Calculated properties

Tl3U3SnS8 (thallium uranium tin sulfide) (R-3m) / r2SCAN+rVV10 / closest U–S contact distance: 2.72 angstrom / closest Sn–S contact distance: 2.86 angstrom / closest Tl–S contact distance: 3.21 angstrom
BaPtCm2O5 (P4/mbm) / r2SCAN / average Bader charge of Ba: 1.55 e / average Bader charge of Pt: 0.70 e / Bader partial charge averaged over Cm sites: 2.06 e / average Bader charge of O: -1.27 e
LiCuMnO4 (lithium copper manganese oxide) (Imma) / r2SCAN+U / conduction-band density-of-states effective mass: 0.45 m₀ / CB effective density of states at room temperature: 7.6e+18 cm⁻³ / energy separation to the next conduction band of the same spin: 0.22 eV / exchange splitting between the conduction band minima of the two spin channels: 1.85 eV / mh: 1.8 m₀ / density of states effective mass of holes: 1.4 m₀
Pd7InBi2Te2 (palladium indium bismuth telluride) (I4/mmm) / r2SCAN / magnitude of the Bi quadrupole coupling constant: 489 MHz / highest Bi NQR frequency: 81.5 MHz
KCuPdO2 (Imma) / r2SCAN / hole effective mass along the b axis: 0.68 m₀ / hole effective mass along the c axis: 2.8 m₀ / hole effective mass along a: 3.6 m₀
Sr2Ru2GeSi (P4mm) / r2SCAN / R(450 nm): 35 % / R(550 nm): 36 % / R(633 nm): 38 % / R(650 nm): 37 %
RbCeSn2Cl8 (C2/m) / HSE06 / magnitude of the largest Ce magnetic moment within atomic spheres: 0.98 μB
Cs2InAlCl6 (cesium indium aluminum chloride) (Fm-3m) / r2SCAN+rVV10 / formation energy: -1.93 eV atom⁻¹
Pd7Al2Si2 (Imm2) / r2SCAN / R(450 nm): 49 % / R(550 nm): 54 % / R(633 nm): 54 % / R(650 nm): 54 %
CaMg4Si3 (calcium magnesium silicide) (P4/mmm) / r2SCAN / rigidity modulus: 40.4 GPa / tensile modulus: 98.7 GPa / ν: 0.22 / mass per unit volume: 2.16 g/cc / incompressibility K: 58.7 GPa / universal anisotropy factor AU: 0.13
wurtzite GaP (P6_3mc) / r2SCAN / rigidity modulus: 57.2 GPa / tensile modulus: 141 GPa / ν: 0.23 / mass per unit volume: 4.13 g/cc / incompressibility K: 87.4 GPa / universal anisotropy factor AU: 0.21; vs experiment: GaP (F-43m): shear modulus 55.3 GPa (isotropic average of measured elastic constants), Young's modulus 140 GPa, Poisson's ratio 0.31 (single crystal), density 4.1297 g/cm³ (single crystal, 300 K), bulk modulus 88.7 GPa
C2H6N8O3Pb (P2_1/c) / r2SCAN+rVV10 / formation energy: -0.35 eV atom⁻¹
HfTiO4 (I41/a) / GW (G₀W₀@r2SCAN) / calculated Eg: 5.31 eV; vs experiment: HfTiO4 (orthorhombic, Pbcn): optical gap 3.42 eV (film, as deposited, indirect allowed transition, XPS Hf:Ti 0.48:0.52, optical absorption)
intermetallic CaSc5Bi6 (C2/m) / r2SCAN+rVV10 / mean Bader atomic volume of calcium: 14.3 Å^3 / mean Bader atomic volume of scandium: 12.9 Å^3 / mean Bader atomic volume of bismuth: 42.3 Å^3
Ag3SbF12 (P-1) / r2SCAN / rigidity modulus: 10.7 GPa / tensile modulus: 27.5 GPa / ν: 0.29 / mass per unit volume: 4.74 g/cc / incompressibility K: 19.4 GPa / universal anisotropy factor AU: 5.0
CaZn2GaGe (calcium zinc gallium germanide) (Imm2) / r2SCAN / formation energy: -0.40 eV atom⁻¹
intermetallic Ca2Rh4Ga3Sn (P-4m2) / r2SCAN / R(450 nm): 55 % / R(550 nm): 60 % / R(633 nm): 59 % / R(650 nm): 59 %
HfTi2Ir3 (P4/mmm) / r2SCAN / Fermi-level density of states: 0.67 per eV per atom
Ni5Sb (nickel antimonide) (Cmmm) / r2SCAN / imaginary part of the interband dielectric function at 3 eV: 8.9 / imaginary part of the interband dielectric function at 5 eV: 8.2
Ca2ZnIrO6 (calcium zinc iridium oxide) (C2/m) / r2SCAN shifted to the HSE06 gap / principal refractive index at 589 nm (28° from a): 3.03 / principal refractive index at 589 nm (62° from a): 3.37 / refractive index at 589 nm for light polarized at 23° to b: 3.53
La3Ni4Zn4 (Immm) / r2SCAN / EFG Vzz (Zn): -2.26 ×10²¹ V/m² / EFG asymmetry parameter η at the Zn site: 0.18 / magnitude of the Zn quadrupole coupling constant: 6.68 MHz / highest Zn NQR frequency: 1.99 MHz
intermetallic Mg2Au3In (P4/mmm) / r2SCAN / L* (CIELAB colour): 94 / a* value: 0.00 / b* value: 1 / CIELAB chroma C*: 1
Tl4PoSe4 (C2/m) / r2SCAN+rVV10 / b-axis electron effective mass: 0.11 m₀ / a-axis electron effective mass: 0.17 m₀ / me* (⊥ ab): 8.2 m₀
Sc3FeAg (P21/m) / r2SCAN / cell volume per atom: 20.4 Å3/atom